Calculations on a Br-on-S substitution (next to 3 Mo) in MoW$_{3}$S$_{2}$Se$_{6}$ (space group P3m1) (Br doping level: 16.7%) with r2SCAN+D3(BJ) yield a theoretical widest gap near the Fermi level of 0.543 eV and a theoretical gap between filled and empty levels of 0.000 eV.
Calculations on rubidium hexabromotellurate (Rb$_{2}$TeBr$_{6}$) (space group I4/m) with DFT-LDA yield a theoretical band gap of 2.11 eV. Measurements on Rb2TeBr6 (Fm-3m) find an optical gap of 2.0 eV (300 K, diffuse reflectance).
Calculations on a neutral Se interstitial in ZrScPSe (space group R3m) (52-atom supercell) with r2SCAN meta-GGA yield a largest shift of a host atom of 0.571 Å.
Calculations on manganese gold carbide (Mn$_{21}$Au$_{2}$C$_{6}$) (space group R3m) (two solute atoms near each other) with DFT (PBEsol) (remark: doubtful) yield a density of states within about 0.4 eV of the Fermi level of 1.073 states/eV per atom, a spin polarisation near the Fermi level of 5.77 %, a net spin moment of the cell of 11.3 μB, a largest spin moment on one atom of 1.634 μB and an interaction energy of the pair (negative for attraction) of -1.326 eV.